First-principles data

Compound; Space group; System; experiment; Method; Remark; Result
LuSi2NbO8; I-4; neutral Nb-site vacancy (VNb), 48-atom cell; -; PBEsol; -; "calculated width of the largest electronic gap close to EF 2.040 eV; calculated HOMO-LUMO energy gap ΔEHL 0.000 eV"
ordered Hf0.5Zr0.5STe; -; Sb atom occupying a Te lattice site (SbTe) in a sheet, 8.33% Sb; -; HSE06; doubtful; "calculated width of the largest electronic gap close to EF 0.270 eV; calculated HOMO-LUMO energy gap ΔEHL 0.000 eV"
Te2Br; Pnma; Cl atom occupying a Br lattice site (ClBr) (site 2 of 2), 1 in 16; undoped Te2Br (phase not stated): band gap = 0.6 eV (single crystal, electrical conductivity vs temperature); HSE06+D3(BJ); -; "calculated width of the largest electronic gap close to EF 0.672 eV; calculated HOMO-LUMO energy gap ΔEHL 0.672 eV"
beta-Li3TaO4; C2/c; -; smallest direct gap = 4.85 eV (diffuse reflectance); HSE06; -; "calculated width of the largest electronic gap close to EF 6.125 eV; calculated HOMO-LUMO energy gap ΔEHL 6.125 eV"
Sr3NBi; P63/mmc; S atom occupying a N lattice site (SN), 1 in 6; undoped Sr3NBi (Pm-3m): band gap = 0.89 eV (powder, diffuse reflectance); PBEsol; -; "calculated width of the largest electronic gap close to EF 0.341 eV; calculated HOMO-LUMO energy gap ΔEHL 0.000 eV"
ScYO3; R3; Ti atom occupying a Sc lattice site (TiSc) (site 2 of 2), 1 in 8; ScYO3 (amorphous): band gap = 6.0 eV (film); PBE0; doubtful; calculated width of the largest electronic gap close to EF 3.490 eV
CuAg2PSe4; I-4; Si atom occupying a P lattice site (SiP), 1 in 5; -; PBEsol; -; "calculated width of the largest electronic gap close to EF 0.203 eV; calculated HOMO-LUMO energy gap ΔEHL 0.000 eV"
TlSe-type TlS; -; Ge atom occupying a Tl lattice site (GeTl) (4-fold site), 1 in 16; undoped TlS (I4/mcm): band gap = 0.96 eV (single crystal, thermal gap from intrinsic conductivity normal to the cleavage plane); optB88-vdW; -; "calculated width of the largest electronic gap close to EF 0.281 eV; calculated HOMO-LUMO energy gap ΔEHL 0.000 eV"
Al2InP3; R3; -; -; HISS; -; "calculated width of the largest electronic gap close to EF 2.774 eV; calculated HOMO-LUMO energy gap ΔEHL 2.774 eV"
ordered Sn0.5Ge0.5S0.25Te0.75; Pm; neutral Ge-on-Sn antisite defect (GeSn) (2-fold site), 32-atom cell; -; rVV10; -; "calculated width of the largest electronic gap close to EF 0.466 eV; calculated HOMO-LUMO energy gap ΔEHL 0.466 eV"
CdLaCsTe3; Cmcm; -; -; B1WC; -; "calculated width of the largest electronic gap close to EF 2.572 eV; calculated HOMO-LUMO energy gap ΔEHL 2.572 eV"
SnThRb2S4; P2/m; -; -; r²SCAN+D3(BJ); -; "calculated width of the largest electronic gap close to EF 1.592 eV; calculated HOMO-LUMO energy gap ΔEHL 1.592 eV"
AuMgF5; P-1; neutral native Mg interstitial (Mg_i), 28-atom cell; -; r2SCAN; -; "calculated width of the largest electronic gap close to EF 1.783 eV; calculated HOMO-LUMO energy gap ΔEHL 0.906 eV"
KH3Cu2P2O8F2; C2/m; -; -; HISS; doubtful; calculated width of the largest electronic gap close to EF 5.210 eV
MgPbSnS3; P3m1; Ge substituting for Sn, 1 in 4; -; HSE06; -; "calculated width of the largest electronic gap close to EF 0.703 eV; calculated HOMO-LUMO energy gap ΔEHL 0.703 eV"
CuTl2AsO4; P21; Si atom occupying an As lattice site (SiAs), 1 in 4; -; evGW0@r²SCAN; -; "calculated width of the largest electronic gap close to EF 2.986 eV; calculated HOMO-LUMO energy gap ΔEHL 2.986 eV"
HfCu2SSe2; P-1; neutral Xe interstitial (Xe_i), 24-atom cell; -; HSE06; -; "calculated width of the largest electronic gap close to EF 0.729 eV; calculated HOMO-LUMO energy gap ΔEHL 0.722 eV"
BeP2; C2/c; -; -; HSE12s; -; "calculated width of the largest electronic gap close to EF 1.533 eV; calculated HOMO-LUMO energy gap ΔEHL 1.533 eV"
HfBa2S4; P21/m; Cl atom occupying a S lattice site (ClS) (site 1 of 3), 1 in 16; -; HSE06; -; "calculated width of the largest electronic gap close to EF 3.307 eV; calculated HOMO-LUMO energy gap ΔEHL 0.000 eV"
Y2C3N6; C2/m; Cd atom occupying an Y lattice site (CdY), 1 in 8; -; HSE06; -; "calculated width of the largest electronic gap close to EF 2.895 eV; calculated HOMO-LUMO energy gap ΔEHL 0.641 eV; total spin moment per cell 1 Bohr magnetons; largest local spin magnetic moment μ_spin 0.219 Bohr magnetons"
Al2MgO4; Cmcm; -; -; DD-RSH-CAM; -; "calculated width of the largest electronic gap close to EF 9.382 eV; calculated HOMO-LUMO energy gap ΔEHL 9.382 eV"
ordered Cd0.75Zn0.25S0.75Se0.25; Amm2; -; -; r²SCAN+D4; -; "calculated width of the largest electronic gap close to EF 1.276 eV; calculated HOMO-LUMO energy gap ΔEHL 1.276 eV"
VAlO4; F-43m; -; -; HSE06; -; "calculated width of the largest electronic gap close to EF 5.056 eV; calculated HOMO-LUMO energy gap ΔEHL 5.056 eV"
rutile GeO2; -; -; band gap = 4.68 eV (rutile); r²SCAN+rVV10; -; "calculated width of the largest electronic gap close to EF 2.541 eV; calculated HOMO-LUMO energy gap ΔEHL 2.541 eV"